Calculated properties

HgTiNbAsS2 in R3m | r2SCAN+rVV10 | cell volume per atom: 20.2 A^3/atom
Al2Mn3Si4 in C222, orthorhombic | r2SCAN | cell volume per atom: 11.9 A^3/atom
cubic CsNO3 | PBEsol | cell volume per atom: 18.0 A^3/atom [experiment: CsNO3 (P31): volume 17.70 Å³/atom (diffraction)]
Ga2SSe3Tl2 in C2/c, monoclinic | r2SCAN | cell volume per atom: 27.7 A^3/atom